DFT results

bcc niobium, pressurized to 12 GPa; MACE-MPA-0 (machine-learned potential); mean atomic volume 17.1 Å^3/atom; vs lab value: Nb (Im-3m) at ambient pressure: volume = 18.07 Å³/atom (diffraction)
TiSiN2O (P2_1); PET-OMat-S (machine-learned potential); mean atomic volume 14.2 Å^3/atom